Calculated properties

formula & space group & case & functional & remark & result & measured \\
\hline
ZrSiC2 (11-20) & R3m, no. 160 & 6.6 Å film & HSE & - & calculated band-gap energy 1.4 eV & - \\
Y2BiO2 (101) & I4/mmm, no. 139 & 7.4 Å film & GGA-PBEsol & - & DOS near EF (about ±0.2 eV) 0.229 states/eV per atom & - \\
CdZnSSe & P3m1, no. 156 & P_S defect, 1 in 9 & HSE & - & calculated largest Eg near the Fermi energy 1.627 eV; calculated electronic gap between occupied and empty levels 0.333 eV; total magnetization of the cell 1 Bohr magnetons; largest local spin magnetic moment μ_spin 0.216 Bohr magnetons & Cd0.5Zn0.5S0.5Se0.5 (wurtzite, P63mc): band gap = 2.45 eV (film, 300 K, optical transmission) \\
NbMoN2 & P-3m1, no. 164 & W_Mo defect, 1 in 8 & GGA-PBEsol & - & substitution energy E_sub 0.4 eV & - \\
Ga2SeS & R3m, no. 160 & two-dimensional structure, 1 layer & PBE+D3(BJ) & - & cleavage energy Ecl 0.3 J m⁻² & - \\
BiSb3Se2Te4 & R3m, no. 160 & - & LDA & - & calculated electronic gap between occupied and empty levels 0.121 eV & - \\
V4Fe4BiSb3 & P-43m, no. 215 & - & SevenNet-0 (machine-learned potential) & - & compression modulus 113 GPa & - \\
TaRu3 & Pm-3m, no. 221 & - & GGA-PBE & - & length of lattice vector a 3.897 Å & - \\
beta-trisilicon tetranitride & - & O_N defect (site 1 of 2), 1 in 16 & GGA-PBEsol & - & substitution energy E_sub 1.1 eV & - \\
cubic double perovskite barium yttrium niobate (110) & - & 6.0 Å film & r²SCAN & - & electron affinity 2.4 eV & - \\
Ti2WSi6 & C222, no. 21 & v_W[0] defect, 36-atom cell, from the pure elements & GGA-PBEsol & - & energy of formation 3.6 eV & - \\
InAlTe3 & Cm & sheet, 1 layer & PBEsol+D3 & - & ionization potential (IP) 4.8 eV & - \\
tetragonal SrHfO3 & I4/mcm & Bi substituting for Sr, 1 in 8 & RPBE & doubtful: it includes the strain energy of another functional's geometry & substitution energy E_sub 6.5 eV & - \\
InGaAlP3 & C2221 & (110) surface, 10.6 Å film & HSE06@PBE & - & calculated minimum direct band gap 1.665 eV & - \\
Pt2S3Te & P3m1, no. 156 & N_S defect (site 2 of 3), 1 in 12 & MS2 & - & DOS near EF (about ±0.4 eV) 0.227 states/eV per atom & - \\
2H-GaCuO2 & P63/mmc & (10-10) surface, 10.5 Å film & HSE06+D3(BJ) & - & calculated band-gap energy 1.9 eV & bulk GaCuO2 (phase not stated): optical gap = 3.6 eV (direct absorption edge, at F and L points) \\